First-principles data

- zinc oxide (ZnO): PBE+D3(BJ) volume per atom 12.1 Å3/atom; vs measured: volume = 11.90 Å³/atom (293 K, diffraction)
- Co5Cu3 (Fmm2), -0.5% biaxial strain in the (010) plane: DFT-LDA magnetization M 0.94 Bohr magnetons per atom